Simulation summary

compound & symmetry & case & theory & remark & result & observed \\
\hline
ordered Ge2.5Si0.5N4 & I-4, No. 82 & - & GGA-PBE & - & calculated band gap 2.30 eV & - \\
Cu2NiTe3 & P-6m2, No. 187 & - & HSEsol & - & calculated band gap 0.00 eV & - \\
GaAlPBi & Pmm2 & - & GGA-PBE & - & formation energy -0.13 eV per atom & - \\
CdMnSSe & R3m, No. 160 & - & GGA-PBEsol & not the ground state & net magnetic moment 1.25 μB per atom & - \\
InGaPSb & R3m, No. 160 & -0.75% equibiaxial strain in (0001) & MACE-MPA-0 (machine-learned potential) & - & lowest optical phonon at the zone centre (negative if imaginary) 47.23 cm⁻¹ & - \\
Cu2MgSnS4 & I-4, No. 82 & +3% equibiaxial strain in (001) & GGA-PBEsol & doubtful: the gap is so narrow that the bands may be crossed or inverted & calculated smallest direct gap 0.075 eV & Cu2MgSnS4 (I-4): band gap = 1.55 eV (film, optical absorption) \\
Ga3AlPAs3 & Cm, No. 8 & - & PBE0@PBE & - & calculated smallest direct gap 2.400 eV & - \\
CaZnO2 & P-4m2, No. 115 & biaxially strained by +1.5% in the (001) plane, cell otherwise fixed & rigid-ion Morse (force field) & doubtful: it relaxed to a cell whose proportions differ from the given one's by over 8%; without LO-TO splitting & highest zone-center phonon frequency 554 cm⁻¹ & - \\
GeSe & - & two-dimensional crystal & GGA-PBE & - & lattice constant a 3.978 Å; lattice constant b 4.274 Å; mean distance to the nearest neighbour 2.541 Å; height between the outermost atoms 2.603 Å & - \\
InGaS3 & R32, No. 155 & - & MACE-MPA-0 (machine-learned potential) & - & shear modulus (Hill average) 21.19 GPa; Young's modulus (Hill average) 58.41 GPa; elastic constant C11 121.6 GPa; elastic constant C12 77.72 GPa; elastic constant C13 49.62 GPa; elastic constant C33 124.4 GPa & - \\
TiO2(B) & - & +1.6% equibiaxial strain in (001) & DFT-LDA & - & volume 11.8 Å³ per atom & unstrained TiO2 (P42/mnm): volume = 10.41 Å³/atom (diffraction) \\
WMo3Se8 & Pmm2 & -2.4% biaxial strain in the (010) plane & rev-vdW-DF2 & - & energy relative to the unstrained cell 17.21 meV/atom; mean in-plane stress, positive in tension -5.644 GPa & - \\
Au3Zn2 & R-3m, No. 166 & - & r2SCAN meta-GGA & doubtful: it includes the strain energy of another functional's geometry & formation energy -0.05 eV per atom & - \\
Li2ZnTiH8 & P-1, No. 2 & P = 15 GPa & GGA-PBEsol & - & density 3.094 g/cm³; mean distance to the nearest neighbour 1.731 Å; shortest distance from Li to its first shell of neighbours 1.747 Å; longest distance from Li to its first shell of neighbours 2.000 Å; change in volume -26.11 % & - \\
Bi2InSbTe6 & R3m, No. 160 & +2.4% equibiaxial strain in (0001) & PBE+D3(BJ) & - & volume 32.7 Å³ per atom & - \\
Cr2VTe4 & C2/m, No. 12 & -1% equibiaxial strain in (001) & DFT-LDA & - & density of states within about 0.2 eV of the Fermi level 0.634 states/eV per atom; spin polarisation near the Fermi level 33.83 %; largest spin moment on one atom 2.867 μB & - \\